In1 Ni2 O6 Sb1 (R3, no. 146), +3% (0001) biaxial strain by PBE -> computed electronic band gap 0.15 eV
N1 Nb1 Si1 Zr1 (R3m, no. 160) by PBE -> computed electronic band gap 0.00 eV
MgZnO2 (R-3m) by r2SCAN -> computed electronic band gap 3.34 eV [experiment: Mg0.5Zn0.5O (alloy): band gap 4.5 eV (film)]
InGaZnO4 (R3m), +2% biaxial strain in the (0001) plane by PBE -> computed electronic band gap 1.06 eV [experiment: unstrained InGaZnO4 (R-3m): band gap 3.27 eV (powder, optical gap)]
zinc-blende BP (F-43m, no. 216), +1.5% (001) biaxial strain by PBEsol -> computed electronic band gap 0.82 eV [experiment: unstrained BP (F-43m): band gap 2.1 eV]
t-HfO2 by r2SCAN -> computed electronic band gap 5.29 eV [experiment: HfO2 (phase not stated): band gap 5.6 eV]
marcasite-type RuP2 (Pnnm, no. 58), uniaxial [100] strain of +2% by GW (G0W0@PBE) -> computed electronic band gap 0.82 eV [experiment: unstrained RuP2 (Pnnm): optical gap 0.8 eV (single crystal, 298 K, contains 0.85 wt% Sn from flux, optical absorption edge)]
defect chalcopyrite CdIn2Te4 (I-4) by PBE -> computed electronic band gap 0.82 eV [experiment: band gap 1.15 eV (293 K, indirect, unpolarized, optical absorption)]
Mo1 Te4 W1 (P-6m2, no. 187) by GW (G0W0@PBE) -> computed electronic band gap 1.06 eV
Al5 Cu1 Ni3 Ru1 (P4mm, no. 99), applied [100]–[001] shear of +1.2% by rev-vdW-DF2 -> computed electronic band gap 0.00 eV
Li2TaNbO6 (Amm2), at 5 GPa by PBE0@PBE -> computed electronic band gap 6.06 eV
Li3 Sb1 Te4 (I-42m, no. 121) by HSE06@PBE -> computed electronic band gap 1.31 eV